First-principles data

At the DFT-PBE level, Na2EuHg2 (P-3m1) shows a mass density of 6.20 g/cm3, a decomposition energy ΔEd (compound minus competing phases) of 84 meV/atom, a cohesive energy Ec of 1.16 eV atom⁻¹ and a DOS at the Fermi level of 0.65 per eV per atom. According to r2SCAN+rVV10, MgH2F4 (Fdd2) has a computed Eg of 8.24 eV. According to DFT-r2SCAN, Lu2Hf2O7 (P1) (ISPIN = 1) has a mass density of 10.02 g/cm3 and a cohesive energy Ec of 7.56 eV atom⁻¹. As measured, Lu2Hf2O7 (defect-fluorite, Fm-3m) has a density of 9.95 g/cm³. According to DFT-r2SCAN, KMn4As3 (P4/mmm) has a computed lowest direct bandgap of 0.66 eV. According to DFT-r2SCAN, YbNi4As2 (P42/mnm) has an E_form of -0.60 eV atom⁻¹. At the PBEsol+DMFT at 600 K level, NiAs-type MnSe (double counting: following, kelvin: 600) shows a magnetic-ion contribution to the states at the poorer edge of that gap of 26 %. According to DFT-r2SCAN, Na2SnS3 (Cc) has a mass density of 2.94 g/cm3 and a cohesive energy Ec of 3.35 eV atom⁻¹. As measured, Na2SnS3 (α (low-temperature), monoclinic, C2/c) has a density of 3.39 g/cm³ (experimental density). At the PBE+U level, Co3O2(BO3) (P2/m) (remark: the magnetic order is undecided) shows a largest local moment of 2.54 μB, a volume magnetization μ0M of 0.00 T and an energy of the lowest non-ferromagnetic order relative to the ferromagnetic state of -15 meV per magnetic atom. Experimentally, Co3O2(BO3) (Pbam) has an ordered moment of 3.8 μB (for Co, the largest of four cobalt sites, at a low temperature, by neutron diffraction). At the DFT-r2SCAN level, Nb2Co3Si (P63/mmc) shows a mass density of 8.60 g/cm3, a decomposition energy ΔEd (compound minus competing phases) of 33 meV/atom, a cohesive energy Ec of 5.64 eV atom⁻¹ and a DOS at the Fermi level of 1.01 per eV per atom. At the DFT-HSE06 level, BaBiCuS3 (Cmcm) shows a computed lowest direct bandgap of 2.27 eV. According to DFT-PBE, CuFeCr4S8 (F-43m) has a mass density of 4.02 g/cm3, a decomposition energy ΔEd (compound minus competing phases) of 1 meV/atom, a cohesive energy Ec of 4.19 eV atom⁻¹ and a DOS at the Fermi level of 0.11 per eV per atom. According to DFT-r2SCAN, Ti2Sn3 (Cmce) has a mass density of 7.17 g/cm3, a decomposition energy ΔEd (compound minus competing phases) of -12 meV/atom, a cohesive energy Ec of 4.13 eV atom⁻¹ and a DOS at the Fermi level of 0.39 per eV per atom. According to r2SCAN+D4, La3SbO3F3 (R-3m) has a mass density of 6.03 g/cm3 and a decomposition energy ΔEd (compound minus competing phases) of 78 meV/atom. At the DD-RSH-CAM level, MgS (F-43m) shows a computed Eg of 5.61 eV. At the DFT-HSE06 level, Ra2Sr(O2)3 (Immm) shows an E_form of -1.79 eV atom⁻¹. According to DFT-r2SCAN, Li2PrMg3Bi4 (P-3m1) (remark: 4f levels left out) has a computed Eg of 0.00 eV. According to DFT-r2SCAN, KLaTi2O6 (P4/mmm) has a total magnetic moment per atom of 0.00 μB per atom. According to r2SCAN+rVV10, ZrNbI5 (P-1) has a computed lowest direct bandgap of 1.08 eV. According to DFT-PBE, Tb3ScS6 (R3) (compare: structure) (remark: 4f levels left out) has a V_atom (PBE) of 24.69 Å³/atom and an energy of formation calculated with the PBE functional of -2.019 eV atom⁻¹. At the DFT-r2SCAN level, Cs15Fe2O3 (P321) shows an E_form of -0.50 eV atom⁻¹. At the DFT-HSE06 level, BaAu2O4 (I41/a) shows a computed lowest direct bandgap of 3.11 eV. According to r2SCAN+rVV10, NiSnF6 (R-3) has an E_form of -2.59 eV atom⁻¹. At the r2SCAN+D4 level, La2GeICl (R3m) shows an E_exfol of 9.5 meV Å⁻². According to DFT-r2SCAN, Rh8IrAg3Zn12 (P4/mmm) has a mean atomic volume of 13.8 Å³/atom. According to DFT-HSE06, Mn5O8 (C2/m) has a largest local moment of 4.13 μB, a volume magnetization μ0M of 0.00 T and an energy of the lowest non-ferromagnetic order relative to the ferromagnetic state of -17 meV per magnetic atom. Experimentally, it has an ordered moment of 2.4 μB (for Mn, 9 K, neutron powder diffraction). According to DFT-r2SCAN, VMnP2 (Pmc21) (remark: the magnetic order is undecided) has a total magnetic moment per atom of 0.47 μB per atom. According to DFT-HSE06, LiGe2N3 (Cmc21) has a computed lowest direct bandgap of 4.38 eV. Experimentally, it has a band gap of 3.9 eV (powder, diffuse reflectance). According to DFT-r2SCAN, CaMgZnAs2 (P-3m1) has an E_form of -0.97 eV atom⁻¹. At the DFT-r2SCAN level, Zn3Se3·8H2O (P21) shows a computed Eg of 2.24 eV. According to DFT-r2SCAN, Li5OCl3 (P4/mmm) has a shear modulus G of 27.9 GPa and a Young's modulus of elasticity of 68 GPa. At the HSEsol level, CsKAu2Cl6 (I-4m2) shows a computed Eg of 1.39 eV. According to r2SCAN+D4, SiH2Cl2 (Cmcm) has a mean atomic volume of 20.9 Å³/atom.